Simulation summary

Compound, Symmetry, System, Method, Result, measured
AlVO6H6, #1, -, GGA-PBEsol, cell volume per atom 7 Å^3/atom, -
MoLi3O3F3, #146, -, r²SCAN, net magnetic moment μ 0.0 μB/atom, -
MnAs, P63/mmc, -, r²SCAN, net magnetic moment μ 2.0 μB/atom, MnAs (phase not stated): saturation moment per atom = 1.7 μB (low-temperature saturation value)
FeLaBaO4, #107, -, r²SCAN+U, formation enthalpy -2.9 eV per atom, -
Cd2BaP2, #62, -, r²SCAN, cell volume per atom 25 Å^3/atom, -
Cu3KO4, #123, -, r²SCAN, density ρ 4.23 g/cm³; energy above the convex hull of competing phases 41 meV per atom; cohesive energy 3.91 eV per atom, -
BaMo2P3O12, #9, -, r²SCAN+U, cell volume per atom 14 Å^3/atom, BaMo2P3O12 (R-3c): volume = 13.52 Å³/atom (diffraction)
EuCsI3, #62, -, r²SCAN+rVV10, density ρ 4.67 g/cm³; energy above the convex hull of competing phases 13 meV per atom; cohesive energy 3.35 eV per atom, -
Zn3Ag4Ca6, #65, -, r²SCAN, density ρ 4.07 g/cm³; cohesive energy 2.42 eV per atom; Fermi-level density of states 0.634 per eV per atom, -
Cr3GaC, Pm-3m, no spin, r²SCAN, cell volume per atom 11 Å^3/atom, -
γ-bromoform (CHBr3), -, -, r²SCAN+rVV10, net magnetic moment μ 0.0 μB/atom, -
Th2SnS5, Pbam, -, r²SCAN+rVV10, cell volume per atom 23 Å^3/atom, -